First-principles data

RbAc2CuTeSe3 (Cmcm, No. 63) | hybrid DFT (HSE06) | calculated smallest direct gap 2.26 eV
SrTa2O6 (strontium metatantalate) (P-31m, No. 162) | r2SCAN+rVV10 | mass per unit volume 7.08 g cm⁻³ | energy relative to the most stable decomposition products 48 meV atom⁻¹ | cohesive energy 7.26 eV atom⁻¹
Pb4Er4HgTe11 (C2/m, No. 12) | DFT (PBEsol) | atomic volume 32 A^3/atom
K2ZrSe3 (C2/m, No. 12) | DFT (r2SCAN) | calculated Kane parameter E_p for the transition across the lowest direct bandgap 0.55 eV
AcNbO4 (I41/a, No. 88) | DFT (r2SCAN) | calculated smallest direct gap 4.98 eV
TiNF (titanium nitride fluoride) (I41md, No. 109) | r2SCAN+rVV10 | net magnetic moment μ 0.0 Bohr magnetons per atom
tetragonal yttrium oxide chloride (P4/nmm, No. 129) | DFT (r2SCAN) | atomic volume 17 A^3/atom; vs measured: volume 16.75 Å³/atom (diffraction)
PtSnTe (Pca21, No. 29) | hybrid DFT (HSE06) | calculated bandgap 0.2 eV
W3O6(BO3)2 (P31m, No. 157) | at 0 K, r2SCAN | maximum r_ij^S 18.91 pm/V | maximum clamped electro-optic figure of merit n³r 126.6 pm/V | highest ratio of constant-strain n³r to relative permittivity along the field 16.21 pm/V
PbZrO3 (lead(II) zirconate) (R3c, No. 161) | r2SCAN+rVV10 | net magnetic moment μ 0.0 Bohr magnetons per atom
In3SnPSe3 (P3m1, No. 156) | rev-vdW-DF2 | E_f -0.4 eV atom⁻¹
BaLaIn2 (Pmmn, No. 59) | DFT (PBE) | atomic volume 37 A^3/atom
(ClO2)SbF6 (Cmm2) | hybrid DFT (HSE06) | calculated smallest direct gap 4.26 eV
CaSn (Cmcm, No. 63) | DFT (r2SCAN) | calculated bandgap 0.0 eV
ordered In0.5Ga1.5Se3 (P1, No. 1) | DFT (r2SCAN) | atomic volume 26 A^3/atom
Ta4AsTe4 (P4/mcc) | r2SCAN+rVV10 | atomic volume 30 A^3/atom